First-principles data

Be2Nb2O7 [P-1] by r2SCAN -> incompressibility 170 GPa
spinel MgFe<sub>2</sub>O<sub>4</sub> by r2SCAN+U -> incompressibility 174 GPa [experiment: bulk modulus 182 GPa (inverse spinel, powder)]
VFe<sub>9</sub>Co<sub>2</sub>Si<sub>4</sub> [Cmmm] by r2SCAN -> incompressibility 183 GPa
BaMn<sub>2</sub>OTe<sub>2</sub> [Imm2] by r2SCAN+rVV10 -> incompressibility 45 GPa